Computed values

orthorhombic ordered Hg₀.₇₅Zn₀.₂₅Te [Amm2], at p = 1 GPa / MACE-MPA-0+D3(BJ) (machine-learned potential) / volume 33 Å3/atom
cubic ZrAu₂Ga [Fm3̄m] / r2SCAN / volume 18 Å3/atom
trigonal Ga₃PBi₂ [P3m1] / PBEsol / volume 28 Å3/atom
RbAu3Si [R3m] / r2SCAN+SOC / volume 23 Å3/atom
orthorhombic Al₃GaC₂O₂ [Fmm2], uniaxially strained by -1.6% along [010] / r2SCAN+SOC / volume 11 Å3/atom
tetragonal V₃Re₅ [P4/mmm] / HSE06 / volume 14 Å3/atom
wurtzite cadmium selenide [P6₃mc] / WC / volume 29 Å3/atom; vs lab value: volume = 28.05 Å³/atom (diffraction)
tetragonal silicon carbide [P4₂/mnm], biaxial ε_∥ = +0.8%, (001) plane / EDIP (force field) / volume 11 Å3/atom; vs lab value: unstrained SiC (R3m): volume = 10.33 Å³/atom (diffraction)
trigonal BaSr₂ZnSi₂O₈ [P3̄m1], biaxial ε_∥ = -2.25%, (112̄0) plane / TM / volume 13 Å3/atom
orthorhombic VRuIrPt [Pmmm] / MACE-MPA-0 (machine-learned potential) / volume 14 Å3/atom
orthorhombic Si₂CGe [Pmn2₁] / HSE06 / volume 15 Å3/atom
monoclinic ordered MgS₀.₂₅Te₀.₇₅ [Cm], biaxial ε_∥ = +1%, (001) plane / PBEsol+D3(BJ) / volume 29 Å3/atom
tetragonal MgHgSn₂P₄ [I4̄] / vdW-DF3-opt1 / volume 25 Å3/atom
trigonal Sn₃GeS₂Se₆ [P3m1] / optB88-vdW / volume 26 Å3/atom
orthorhombic Sr₂BeAs₂ [Cmc2₁] / PET-MAD-S 1.6 (machine-learned potential) / volume 27 Å3/atom
tetragonal Sr₂Ir₂InSi [P4mm] / PBEsol / volume 24 Å3/atom